First-principles data

[hybrid DFT (HSE06)] tetragonal Fe4Ir in No. 87, +1% uniaxial strain parallel to [110]: net magnetic moment = 2.60 μB per atom
[BLYP] cubic AlIrMgZr in No. 216: formation energy = -0.71 eV per atom
[DFT (PBEsol)] cubic F6PtRb2 in No. 225: density = 5.030 g/cm³, mean distance to the nearest neighbour = 2.191 Å, lattice constant a = 8.590 Å, mean distance from the F site to its first shell of neighbours = 1.947 Å
[DFT (r2SCAN)] cubic Ag3Se4Ti in No. 215: formation energy = -0.52 eV per atom
[WC] Nb4B2SnSb in P-6m2: formation energy = -0.50 eV per atom
[DFT (PBEsol)] monoclinic C6HfSi4Zr in No. 8: lowest optical phonon at the zone centre (negative if imaginary) = 104.7 cm⁻¹
[r²SCAN+D3(BJ)] MgZnS2 in I-42d: calculated band gap = 3.47 eV
[DFT (PBEsol)] hexagonal CsI in No. 194: volume = 69.7 Å³ per atom [measured: CsI (Pm-3m): volume 47.62 Å³/atom (diffraction)]
[CHGNet 0.3.0 (machine-learned potential)] VS in Pnma, +0.5% biaxial strain in the (001) plane: lowest optical phonon at the zone centre (negative if imaginary) = 102.9 cm⁻¹
[HSE06+D3(BJ)] rhombohedral Se2Te in No. 166, (0001)-plane biaxial strain: +1%: calculated band gap = 0.33 eV
[DFT (PBEsol)] rhombohedral AuBrCa2O2 in No. 166 (remark: doubtful): hole mass (harmonic mean over directions) = 6.795 m_e
[DFT (r2SCAN)] tetragonal Li2O in No. 136, (001)-plane biaxial strain: +3%: energy relative to the unstrained cell = 6.743 meV/atom, mean in-plane stress, positive in tension = 4.094 GPa
[HISS] B6P2AsSb3 in P3m1, -1.6% biaxial strain in the (10-10) plane: volume = 14.4 Å³ per atom
[r²SCAN+D3(BJ)] trigonal BiITe in No. 156: volume = 38.6 Å³ per atom
[DFT (PBEsol)] monoclinic Cd2K2S4Sr in No. 12: mean distance from Cd to its 4 nearest neighbours = 2.562 Å
[DFT (LDA)] tetragonal Al2BeTe4 in No. 82: formation energy = -0.38 eV per atom
[PBEsol+SOC] orthorhombic GeMo2O8Sn in No. 44 (remark: not the ground state): net magnetic moment = 0.31 μB per atom
[DFT (LDA)] VWIrPt in Pmmm: calculated band gap = 0.00 eV
[r²SCAN+rVV10] PdCo8 in I4/mmm, +3% biaxial strain in the (001) plane, other dimensions held: net magnetic moment = 1.73 μB per atom
[hybrid DFT (HSE06)] orthorhombic H5KNa2Zn in No. 71: calculated band gap = 1.91 eV
[DFT (PBEsol)] monoclinic BiF8HgSb in No. 8: hole mass (harmonic mean over directions) = 2.065 m_e, highest zone-centre vibration of the computed cell = 523.5 cm⁻¹
[PET-OMAD-S (machine-learned potential)] orthorhombic As2BGaIn2Sb2 in No. 25 (remark: without LO-TO splitting): highest zone-center phonon frequency = 535 cm⁻¹
[DFT (PBEsol)] trigonal K3Nb2O8Sc in No. 164: formation energy = -2.63 eV per atom
[EV93] monoclinic BiFO2Pb in No. 11, -0.75% uniaxial strain parallel to [001]: calculated smallest direct gap = 2.749 eV
[MACE-MPA-0 (machine-learned potential)] monoclinic Ba2O6TaY in No. 12: lowest optical phonon at the zone centre (negative if imaginary) = 22.21 cm⁻¹
[DFT (PBEsol)] IrNi5 in Cmmm, -2.25% biaxial strain in the (010) plane: volume = 10.9 Å³ per atom
[hybrid DFT (HSE06)] tetragonal Al3Pt2Ru in No. 123: density of states within about 0.4 eV of the Fermi level = 0.189 states/eV per atom, highest zone-centre vibration of the computed cell = 425.1 cm⁻¹
[r²SCAN+D3(BJ)] monoclinic SSe2 in No. 5 (remark: doubtful: it relaxed to a cell whose proportions differ from the given one's by over 8%): formation energy = 0.00 eV per atom
[PET-OMat-S (machine-learned potential)] cubic MnSTe in No. 216 (remark: without LO-TO splitting): highest zone-center phonon frequency = 427 cm⁻¹
[hybrid DFT (HSE06)] As2SO6 in C2/c: calculated smallest direct gap = 5.216 eV
[DFT (PBEsol)] Ga7P2As2Sb3 in R3m: bulk modulus = 62 GPa
[DFT (r2SCAN)] geikielite (MgO3Ti), (11-20)-plane biaxial strain: +3%: lattice constant c = 14.29 Å, density = 3.752 g/cm³, mean distance to the nearest neighbour = 1.904 Å, shortest distance from O to its first shell of neighbours = 1.853 Å, longest distance from O to its first shell of neighbours = 2.228 Å, strain normal to the (11-20) plane = -2.021 % [measured: unstrained MgO3Ti (geikielite, R-3): density 4.05 g/cm³ (natural mineral, specific gravity); unstrained MgO3Ti (geikielite, ilmenite type, R-3): a = 5.054, c = 13.898 Å (299 K, X-ray diffraction)]